Simulation summary

Calculations on orthorhombic LiCoN [#31] (+1.5% biaxial strain in the (010) plane) with r2SCAN yield a lattice constant a of 2.817 Å, a lattice constant b of 4.711 Å, a lattice constant c of 4.294 Å, a density of 4.656 g/cm³, a mean distance to the nearest neighbour of 1.882 Å and a shortest distance from Li to its first shell of neighbours of 1.999 Å.

Calculations on tetragonal Nb10FeCo [#139] with r2SCAN yield a lattice constant a of 4.596 Å, a lattice constant c of 19.20 Å, a density of 8.547 g/cm³ and a mean distance to the nearest neighbour of 2.781 Å.

With r2SCAN, we obtain for orthorhombic VTiSi4 [#22] (-1.5% biaxial strain in the (001) plane) a lattice constant a of 4.592 Å, a lattice constant b of 7.963 Å, a lattice constant c of 8.458 Å, a density of 4.535 g/cm³, a mean distance to the nearest neighbour of 2.485 Å and a shortest distance from V to its first shell of neighbours of 2.509 Å.

Calculations on tetragonal Pt3Ni5 [#123] with PBEsol yield a lattice constant a of 2.659 Å, a lattice constant c of 13.88 Å, a density of 14.87 g/cm³ and a mean distance to the nearest neighbour of 2.517 Å.

Calculations on orthorhombic CrNi3 [#47] (+1% biaxial strain in the (001) plane) with PBEsol yield a lattice constant a of 2.469 Å, a lattice constant b of 3.549 Å, a lattice constant c of 4.838 Å, a density of 8.932 g/cm³, a mean distance to the nearest neighbour of 2.409 Å and a shortest distance from Ni to its first shell of neighbours of 2.398 Å.

With r2SCAN+rVV10, we obtain for triclinic Ge4Zn2O4Br3Cl [#1] (at 8 GPa) a lattice constant a of 5.862 Å, a lattice constant b of 6.132 Å, a lattice constant c of 6.868 Å, a density of 5.706 g/cm³, a mean distance to the nearest neighbour of 2.126 Å and a shortest distance from Cl to its first shell of neighbours of 2.418 Å.

With PBEsol, we obtain for rhombohedral Mg2Fe3Ge [#166] a lattice constant a of 4.936 Å, a lattice constant c of 11.81 Å, a density of 5.773 g/cm³ and a mean distance to the nearest neighbour of 2.574 Å.

Calculations on triclinic C10H8Br2Cl2N2Pd [#2] with rVV10 yield a lattice constant a of 5.279 Å, a lattice constant b of 7.105 Å, a lattice constant c of 9.494 Å, a density of 2.392 g/cm³ and a mean distance to the nearest neighbour of 1.338 Å. In the lab, C10H8Br2Cl2N2Pd (P-1) shows a = 5.465, b = 6.96, c = 9.592 Å (150 K, X-ray diffraction, on the paper's own axes).